## triclinic Te2O3F2 (space group P-1), +3.6% [100] uniaxial strain
HSE06+D3(BJ) results
calculated energy gap: 4.70 eV

## tetragonal Pt5Ni4Co (space group P4/mmm)
EAM (force field) results
atomic volume: 12.7 Å³/atom

## cubic Fe3CoN4 (space group P-43m), +1% biaxial strain parallel to (001)
AM05 results
N(E) within ~0.2 eV of EF: 0.561 states/eV per atom

## trigonal PbZn5S5Se (space group P3m1)
WC results
formation energy per atom: -0.68 eV per atom

## brownmillerite Sr2In2O5 (space group Ima2), +1.6% biaxial strain in the (100) plane
DFT (PBEsol) results
atomic volume: 15.7 Å³/atom
expt.: unstrained Sr2In2O5 (Ima2): volume = 15.46 Å³/atom (diffraction)

## InGa2 (space group I4/mmm), +3% uniaxial strain along [100], other dimensions held
DFT (PBEsol) results
remark: doubtful: the k-mesh, or the interpolation on it, may be too coarse
N(E) within ~0.2 eV of EF: 0.390 states/eV per atom
mean Fermi speed: 11.66 10⁵ m/s
total energy per atom referenced to zero strain: 3.888 meV atom⁻¹
uniaxial stress (tension positive): 1.967 GPa

## cubic Cs2PbHgCl6 (space group Fm-3m)
HSE06 hybrid DFT results
calculated energy gap: 2.22 eV

## trigonal MgGeTeO6 (space group P312)
G0W0+BSE results
binding energy Eb of the lowest-energy direct exciton: 0.752 eV
energy of the first bright exciton: 5.690 eV
BSE refractive index at 589 nm: 1.817

## tetragonal Ta3Pd2 (space group I4/mmm), -3% biaxial strain parallel to (100)
r2SCAN meta-GGA results
N(E) within ~0.2 eV of EF: 0.701 states/eV per atom
total energy per atom referenced to zero strain: 16.22 meV atom⁻¹
mean biaxial stress (tension positive): -5.236 GPa

## CH7N7O4 (space group Pc), +0.75% biaxial strain in the (001) plane
r2SCAN+D4 results
calculated smallest valence-to-conduction band gap at the same k-point: 2.765 eV

## orthorhombic SrPdFeP2 (space group F222), lattice fixed to that of SrPdFeAs2
r2SCAN meta-GGA results
net magnetic moment μ: 0.00 Bohr magnetons per atom

## hexagonal GaAlBi2 (space group P63mc)
r2SCAN+D3(BJ) results
formation energy per atom: 0.23 eV per atom

## triclinic BiPbF7 (space group P-1)
r2SCAN+rVV10 results
calculated energy gap: 1.86 eV

## monoclinic Ga3Al3Sb2PAs3 (space group Cm), +3% [100] uniaxial strain
optB88-vdW results
remark: doubtful
effective mass of electrons: 0.20 m₀

## MnPd8 (space group I4/mmm), spins alternating (101) planes
HSE06 hybrid DFT results
net magnetic moment μ: 0.25 Bohr magnetons per atom

## tetragonal AgGaS2 (space group P-4m2)
PET-OMat-S (machine-learned potential) results
Voigt–Reuss–Hill shear modulus: 22.66 GPa
VRH Young's modulus: 60.51 GPa
elastic constant C11: 96.91 GPa
elastic constant C12: 29.46 GPa
elastic constant C13: 51.78 GPa
elastic constant C33: 94.66 GPa
expt.: AgGaS2 (I-42d): shear modulus = 19 GPa, Young's modulus = 52 GPa

## rhombohedral Ni3In2Sn3 (space group R-3m)
r2SCAN+rVV10 results
formation energy per atom: 0.28 eV per atom

## trigonal Pb4TaNbO9 (space group P3c1)
DD-r2SCANH results
calculated smallest valence-to-conduction band gap at the same k-point: 3.758 eV

## triclinic C6H23N3NiO7Se (space group P-1)
r2SCAN+rVV10 results
formation energy per atom: -0.54 eV per atom

## trigonal PdAs2O6 (space group P-31m), -0.5% biaxial strain parallel to (10-10)
optB88-vdW results
N(E) within ~0.2 eV of EF: 0.439 states/eV per atom

## monoclinic AsS2 (space group C2/m)
rev-vdW-DF2 results
hole effective mass (harmonic mean over directions): 0.432 m₀

## orthorhombic La4RhCu3 (space group Pmm2)
DFT (PBEsol) results
atomic volume: 23.6 Å³/atom

## tetragonal Ca2MgAg4Cd3 (space group P-4m2)
HSE06 hybrid DFT results
remark: without LO-TO splitting
highest optical phonon frequency at Γ: 207 cm⁻¹

## tetragonal PbCd2SeTe2 (space group I4/mmm)
DFT (PBEsol) results
bulk modulus B0: 55 GPa

## SnSe (space group P4/nmm)
r2SCAN+rVV10 results
atomic volume: 27.9 Å³/atom
expt.: SnSe (Fm-3m): volume = 27.27 Å³/atom (diffraction)

## TiBr2Cl (space group Amm2), -1% biaxial strain in the (100) plane
rev-vdW-DF2 results
atomic volume: 26.4 Å³/atom

## rhombohedral Hf7Co6 (space group R-3m)
HSE06 hybrid DFT results
atomic volume: 16.0 Å³/atom

## CaRuCuSi2 (space group C2)
HSE06 hybrid DFT results
remark: doubtful: it includes the strain energy of another functional's geometry
energy relative to the I-4m2 ordering: -55.13 meV atom⁻¹

## CaTeF6 (space group C2/m)
DFT (PBEsol) results
formation energy per atom: -2.79 eV per atom

## In5GaTe8 (space group I-4)
DFT (PBEsol) results
atomic volume: 31.8 Å³/atom

## tetragonal Ga2Te5 (space group I4/m), uniaxial ε_[100] = +3%, ε⊥ = 0
r2SCAN meta-GGA results
remark: doubtful
hole effective mass (harmonic mean over directions): 0.427 m₀

## ludlamite (H8Fe3P2O12)
DFT (PBEsol) results
largest single-site spin moment (m_max): 3.459 μ_B
expt.: ordered moment = 4.6 μB (for Fe, neutron diffraction)